| Compound | Space group | Theory | Incompressibility [GPa] | measured |
|---|---|---|---|---|
| ordered Ga₀.₅Al₀.₅P₀.₅Sb₀.₅ | Pmm2 | rev-vdW-DF2 | 62 | - |
| rhombohedral KNbO3 | R3m | PBEsol | 128 | KNbO3 (Amm2): bulk modulus 142 GPa (high-pressure X-ray diffraction) |
| Al₅W | P6₃22 | PET-MAD-S 1.6 (machine-learned potential) | 127 | - |
| Ni₆Co₃FeMn₂ | Pmm2 | MACE-MPA-0 (machine-learned potential) | 183 | - |
| Co₄FeDy | P-6m2 | PET-OMat-S (machine-learned potential) | 133 | - |
| rock-salt VN | Fm-3m | r²SCAN | 336 | VN (Fm-3m): bulk modulus 267.7 GPa (film, from elastic constants measured by line-focus acoustic microscopy) |
| AlAs | Pa-3 | GFN1-xTB (tight binding) | 67 | AlAs (zincblende, F-43m): bulk modulus 77 GPa |
| HgZn₂Te₃ | Imm2 | PET-OMat-S (machine-learned potential) | 39 | - |